* Hg3S2O7 (C2/c): HSE06 hybrid DFT calculated least direct gap 3.00 eV, calculated band gap with spin-orbit coupling 3.04 eV
* Cu4Ga4Si7P12Se4 (P1): HSE06 hybrid DFT calculated least direct gap 1.99 eV, calculated band gap with spin-orbit coupling 1.83 eV, density 3.91 g/cm³, energy above competing phases 16 meV/atom
* Li2BeGeS4 (I-42m): HSE06 hybrid DFT calculated least direct gap 3.04 eV, calculated band gap with spin-orbit coupling 3.00 eV
* Ca2PrAs2Br (P-3m1): HSE06 hybrid DFT (remark: 4f levels left out) calculated least direct gap 1.47 eV
* Ba3CaMg5Bi6 (Cm): HSE06 hybrid DFT calculated least direct gap 0.40 eV
* InGe3Te (R-3m): HSE06 hybrid DFT calculated least direct gap 0.41 eV, calculated band gap with spin-orbit coupling 0.30 eV
* KNaCaSiS4 (Cc): HSE06 hybrid DFT calculated least direct gap 4.21 eV, density 2.29 g/cm³, energy above competing phases 21 meV/atom
* antimony(III) oxychloride (P21/c): r2SCAN+rVV10 calculated least direct gap 3.55 eV
* La3Au3As4 (I-43d): HSE06 hybrid DFT calculated least direct gap 1.19 eV, calculated band gap with spin-orbit coupling 1.05 eV
* Ca2Zr7O16 (R-3): HSE06 hybrid DFT calculated least direct gap 5.62 eV, calculated band gap with spin-orbit coupling 5.49 eV
* Ra2GeO4 (Pnma): r2SCAN meta-GGA calculated least direct gap 4.44 eV
* vanadium(IV) oxide (I4/m): r2SCAN+U calculated least direct gap 1.09 eV
* PtSiS (P213): r2SCANh calculated least direct gap 2.31 eV, density 8.73 g/cm³, energy above competing phases 38 meV/atom
* BiSiSe3 (R-3): HSE06+D3 calculated least direct gap 1.14 eV, density 6.12 g/cm³, energy above competing phases -20 meV/atom
* Li2Nb4O11 (R3c): HSE06 hybrid DFT calculated least direct gap 4.93 eV, density 4.58 g/cm³
* titania (C2/m): HSE06 hybrid DFT calculated least direct gap 4.56 eV [experimental value: TiO2 (anatase, I41/amd): smallest direct gap 3.5 eV]
* brannerite-type magnesium metavanadate: HSE06 hybrid DFT calculated least direct gap 4.15 eV
* C2H6B2F2 (P-1): HSE06 hybrid DFT calculated least direct gap 4.70 eV
* pyrite-type magnesium ditelluride: HSEsol calculated least direct gap 1.81 eV, calculated band gap with spin-orbit coupling 1.71 eV, density 5.43 g/cm³, energy above competing phases -45 meV/atom
* Rb3KPt3Si12P8 (Pm-3n): r2SCAN meta-GGA calculated least direct gap 0.30 eV
* Zr3Sn5O16 (Cmmm): r2SCAN meta-GGA calculated least direct gap 2.58 eV
* w-boron nitride: HSEsol calculated least direct gap 10.00 eV, density 3.57 g/cm³, energy above competing phases -1261 meV/atom [experimental value: density 3.48 g/cm³ (wurtzite, 300 K); BN (hexagonal layered, P63/mmc): smallest direct gap 6.36 eV (film, 300 K, photocurrent excitation spectroscopy)]
* TlGeTaO5 (C2/c): HSE06 hybrid DFT calculated least direct gap 2.72 eV, calculated band gap with spin-orbit coupling 2.68 eV
* carborundum (R-3m): HSE06 hybrid DFT calculated least direct gap 2.71 eV [experimental value: SiC (3C, F-43m): smallest direct gap 6.0 eV (298 K)]